Simulation summary

Compound & Symmetry & System & Method & Remark & Highest optical phonon frequency at Γ [cm-1] & lab value \\
\hline
AgCaISe & R-3m & on the lattice of CaAgTeI & PET-OMat-S+D3(BJ) (machine-learned potential) & without LO-TO splitting & 213 & - \\
Ga5AlN2As4 & P3m1 & - & PET-OMat-S (machine-learned potential) & without LO-TO splitting & 580 & - \\
hcp Ir & P63/mmc & +3.6% biaxial strain in the (11-20) plane & DFT (r2SCAN) & without LO-TO splitting & 154 & - \\
As2OS2 & Cmc21 & - & rVV10 & without LO-TO splitting & 715 & - \\
SiC (carborundum) & I212121 & at 10 GPa & DFT (r2SCAN) & without LO-TO splitting & 894 & SiC (3-layer polytype, F-43m) at ambient pressure: highest zone-centre phonon = 795 cm⁻¹ (Raman) \\
GaInN6Sc4 & C2/m & - & DFT (r2SCAN) & without LO-TO splitting & 639 & - \\
Cu2ZnSnS4 (copper zinc tin sulfide) & I-4 & -2.4% biaxial strain in the (001) plane & DFT (r2SCAN) & without LO-TO splitting & 355 & unstrained Cu2ZnSnS4 (I-4): highest zone-centre phonon = 352 cm⁻¹ (single crystal, polarised Raman scattering) \\
GaIn3Se2Te2 & R3m & +0.75% shear strain between [1-100] and [11-20] & PET-MAD-S 1.6+D3(BJ) (machine-learned potential) & without LO-TO splitting & 248 & - \\
GeSeS & P2/m & on the lattice of SiSeS & rVV10 & without LO-TO splitting & 338 & - \\
CSiSn & Imm2 & - & DFT (r2SCAN) & without LO-TO splitting & 614 & - \\
CuSiSr2 & Amm2 & - & MACE-MPA-0 (machine-learned potential) & without LO-TO splitting & 254 & - \\
Na2HfF6 (sodium hexafluorohafnate(IV)) & P-62m & - & PET-MAD-S 1.6 (machine-learned potential) & without LO-TO splitting & 522 & - \\
CdFr2H4 & I4/mmm & on the lattice of Fr2MgH4 & DFT (r2SCAN) & without LO-TO splitting & 1058 & - \\
NaGaO2 (sodium metagallate) & I-42d & -3% biaxial strain in the (100) plane & DFT (PBEsol) & without LO-TO splitting & 723 & - \\
Li2ZnSiSe4 & I-4 & - & PET-MAD-S 1.6 (machine-learned potential) & without LO-TO splitting & 407 & - \\
BN (boron nitride) & F-43m & +1.2% uniaxial strain along [001] & DFT (r2SCAN) & without LO-TO splitting & 1036 & unstrained BN (zinc blende, F-43m): highest zone-centre phonon = 1055 cm⁻¹ (UV Raman) \\
LiBeBi & P63mc & - & PET-OMAD-S+D3(BJ) (machine-learned potential) & without LO-TO splitting & 453 & - \\
Cu3Ni2 & C2/m & on the lattice of Mo3Ni2 & hybrid DFT (HSE06) & without LO-TO splitting & 184 & - \\
InGa6As5Sb2 & Imm2 & at 1.5 GPa & DFT (r2SCAN) & without LO-TO splitting & 272 & - \\
RbScSe2 & R-3m & - & vdW-DF & without LO-TO splitting & 257 & - \\
Be3S2Se2Zn & R3m & -3% biaxial strain in the (0001) plane & DFT (r2SCAN) & without LO-TO splitting & 628 & - \\
BeHgS2 & Pmc21 & - & hybrid DFT (HSE06) & without LO-TO splitting & 579 & - \\
Ca2ZnSn & P4/mmm & - & PET-OMat-S (machine-learned potential) & without LO-TO splitting & 195 & - \\
Cu2Ge2YZr & P-6m2 & - & DFT (r2SCAN) & without LO-TO splitting & 259 & - \\
Mo2NiPt & Pmmm & - & DFT (LDA) & without LO-TO splitting & 267 & - \\
B2NP & P-4m2 & - & DFT (PBEsol) & without LO-TO splitting & 974 & - \\
CoPdNi4 & Cmmm & +2.25% biaxial strain in the (001) plane, other dimensions held & DFT (r2SCAN) & without LO-TO splitting & 247 & - \\
Bi2Mg2NaRb & P4mm & - & SG4 & without LO-TO splitting & 252 & - \\
Cd2MgTe3 & Cmc21 & - & DFT (PBEsol) & without LO-TO splitting & 246 & - \\
thortveitite (scandium pyrosilicate) & - & +3% biaxial strain in the (100) plane, other dimensions held & r²SCAN+D3(BJ)-ATM & without LO-TO splitting & 1128 & - \\
InN2Sc & Pmmn & - & PET-OMAD-S (machine-learned potential) & without LO-TO splitting & 564 & - \\
As3B7N4 & I-4m2 & - & PET-OMat-S (machine-learned potential) & without LO-TO splitting & 959 & - \\